Calculated properties

GaAlNiIr₂Zr₃Mg [Pm] by HISS → density of states N(E) averaged over approximately EF ± 0.4 eV 0.429 states/eV per atom
PtZr₂Ge(100) surface [P2₁/m], 10.2 Å thick film by PBEsol → surface formation energy 1.80 J/m2
Mo₃WS₄Se₄ [Pmm2] by HSE06 → computed widest band gap in the vicinity of the Fermi level 1.308 eV, computed E_LUMO − E_HOMO 1.308 eV
Rb2CdZn2O4 [C2/m] by HSE06 → V/N 16.3 A^3/atom
Fe₅Cr₄ [I4/mmm] by OFR2 → density of states N(E) averaged over approximately EF ± 0.2 eV 0.782 states/eV per atom, spin polarization around the Fermi energy 24.65 %, max. atomic spin moment ms 2.266 μ_B
InAl3As3Sb [Cm] by PBEsol (remark: without LO-TO splitting) → top zone-centre optical mode 354 1/cm
CuAl2-type In₂Ag, cadmium-on-silver substitution, doped with 25% cadmium by r2SCAN → average bond length at the dopant site (10 nearest neighbors) 3.012 angstrom, relative change in volume per atom 2.406 %
ZnMgSr₂, (110)-oriented slab, approximately 8 Å thick, with Tl on the outermost Mg sites by r2SCAN → work function 2.99 eV
Al₆Ga₃Zn₂ [R3̄m], neutral gallium monovacancy (site 1 of 2), 44-atom cell, chemical potentials of the pure elements by PBEsol → E_f 0.48 eV
InAg₂Au [P4/mmm], neutral neon interstitial, 32-atom cell, chemical potentials of the pure elements by r2SCAN → E_f 3.51 eV
InNi₆Sb [P4/mmm], neutral nickel monovacancy (next to 8 Ni and 4 Sb), simulation box of 32 atoms by r2SCAN+rVV10 (remark: doubtful: the average over energy may be far from the value at the Fermi level itself, and can even change the other way) → density of states N(E) averaged over approximately EF ± 0.4 eV 0.813 states/eV per atom
Ni₂La₃N₃Sb₂ [I4/mmm] by PBEsol+DMFT → largest paramagnetic-state d-shell local moment at long times 0.010 μ_B, max. d-shell μ_inst 0.640 μ_B, mass enhancement factor 1.011
Zn3Se2Te [C222], neutral Zn vacancy (next to 3 Se and 1 Te), 24-atom cell by r2SCAN → computed widest band gap in the vicinity of the Fermi level 1.660 eV, computed E_LUMO − E_HOMO 0.000 eV
BiY₃Te₂ [C2/m] by PBEsol → unit cell dimension a 7.498 angstrom, b-axis length 12.99 angstrom, unit-cell parameter c 4.348 angstrom
Ni₃Mg₂As [P6₃/mmc] by PBEsol+DMFT → largest paramagnetic-state d-shell local moment at long times 0.074 μ_B, max. d-shell μ_inst 0.954 μ_B
Ba3SiO5 [I4/mcm], Sc substituting for Ba (10-fold site), 1 in 12 by HSE06 → computed widest band gap in the vicinity of the Fermi level 3.668 eV, computed E_LUMO − E_HOMO 1.288 eV, cell spin magnetic moment 1 μ_B, max. atomic spin moment ms 0.069 μ_B
Nb₂Ca₃O₈ [C2/m] by MVS (remark: doubtful) → hole conductivity effective mass (directional harmonic mean) 2.491 m₀
VNbC [P3m1], phosphorus-on-carbon substitution (next to 6 V), substituted fraction x = 1/12 by PBEsol → density of states N(E) averaged over approximately EF ± 0.4 eV 0.648 states/eV per atom
YKFr₂Br₆(110) surface [Fm3̄m], 8.2 Å thick film by SG4 → IP 6.04 eV
Al₄Ni₂PtIr [C2/m] by mBEEF → computed band gap 0.00 eV
NiPt₂Fe₃(110) surface [P4/mmm], 5.6 Å thick film by HSE06 (remark: doubtful: it includes the strain energy of another functional's geometry) → surface formation energy 2.02 J/m2
InAgZr₂ [I4/mmm], neutral indium monovacancy, 32-atom cell, chemical potentials of the pure elements by HSE06 (remark: doubtful: it includes the strain energy of another functional's geometry) → E_f 3.03 eV
Mo₂NbTa(010) surface [Cmm2], 4.6 Å thick film by HSE06 (remark: doubtful: it includes the strain energy of another functional's geometry) → surface formation energy 2.83 J/m2
CaTaNO2 [I4/mcm] by DD-r2SCANH → computed widest band gap in the vicinity of the Fermi level 2.494 eV, computed E_LUMO − E_HOMO 2.494 eV; vs lab value: CaTaNO2 (perovskite, Pnma): optical gap = 2.4 eV (powder, 298 K, diffuse reflectance onset)
Ga₂Ni₅Si [I4/mmm] by SevenNet-0 (machine-learned potential) → elastic constant C44 68.41 GPa, νH 0.402, speed of sound (longitudinal, polycrystalline) 5.529 km s⁻¹, transverse elastic wave velocity in the polycrystal 2.235 km s⁻¹, Debye temperature from elastic constants 332.9 K
AuAgPd₁₆ [C2/m] by EAM (force field) → bulk modulus 186 GPa
Y₄Sb₃Bi [Pm3̄m] by PET-OMat-S (machine-learned potential) → V/N 30.4 A^3/atom
NiCu₂O₃(100) surface [Pmmn], 5.9 Å thick film by HSE06 (remark: not the ground state) → max. atomic spin moment ms 1.727 μ_B
Ta₃MgB₈ [P6/mmm], neutral boron monovacancy (site 2 of 2), simulation box of 48 atoms by HSE12s+SOC → density of states N(E) averaged over approximately EF ± 0.4 eV 0.209 states/eV per atom
In₄AuBa₂Ge₃ [C222], gallium-on-germanium substitution (4-fold site), substituted fraction x = 1/9 by PBEsol → energy of substitution -0.17 eV
FeSi2 [Fm-3m], (110) surface, 9.4 Å film by r2SCAN → work function 4.82 eV; vs lab value: FeSi2 (Cmce): work function = 4.7 eV (film, ultraviolet photoelectron spectroscopy)
Ti₂WC₂Si [P6₃/mmc], tin-on-silicon substitution, substituted fraction x = 1/8 by PBEsol → energy of substitution 0.55 eV